Task: estimate the r2SCAN+D4 result for HfMo6S14I4Br2Cl6 [No. 12].
Answer: calculated energy band gap 1.55 eV

Task: estimate the DFT-PBEsol result for the (11-1) surface plane of B2Po2O7 [No. 12].
Answer: surface energy per unit area 0.19 J/m^2

Task: estimate the r2SCAN+U result for Ni15VSi8O32 [No. 8].
Answer: highest magnetic moment on any atom 1.71 μ_B, magnetization 0.00 T and min(E_non-FM) − E_FM -16 meV per magnetic atom

Q: What does DFT-r2SCAN give for Ba2Zn(BO3)2 [No. 12]?
A: The cell volume per atom is 12.6 A^3/atom.
In the lab, Ba2Zn(BO3)2 (Pca21) shows a volume of 15.12 Å³/atom (diffraction).

Q: What does DFT-r2SCAN give for Ti2NiAg2 [No. 139] (remark: the magnetic order is undecided)?
A: The magnetization M is 0.46 μB/atom.

Q: What does r2SCAN+rVV10 give for Sr6Zn3Ga2Sn2Se16 [I213]?
A: The bulk modulus B_0 is 44 GPa.

Task: estimate the r2SCANh result for TlAg31S16 [No. 44].
Answer: calculated energy band gap 1.44 eV

Task: estimate the the study of a defect (r2SCAN+rVV10, against HSE06's band edges) result for K substituting for Ba (K_Ba) in BaLaH2OF [No. 129].
Answer: impurity formation energy for a Fermi level at the center of the band gap 1.63 eV

Q: What does DFT-r2SCAN give for the (110) surface plane of beta-SiC?
A: The surface energy per unit area is 3.20 J/m^2.
Measurements on SiC (hexagonal, P63mc) find a mean surface energy of 3 J/m².

Task: estimate the DFT-r2SCAN result for LuY3Ti4O14 [No. 15].
Answer: shear modulus of elasticity 110 GPa and Young's modulus 279 GPa

Q: What does DFT-r2SCAN give for CaZnN [No. 129]?
A: The magnetization M is 0.00 μB/atom.

Task: estimate the r2SCAN (on a learned potential's structures, which DFT didn't relax again where its forces were small, with any size correction from that potential's own relaxations) result for RaSnO3 [No. 194].
Answer: copper interstitial migration energy along the most favorable pathway 2.25 eV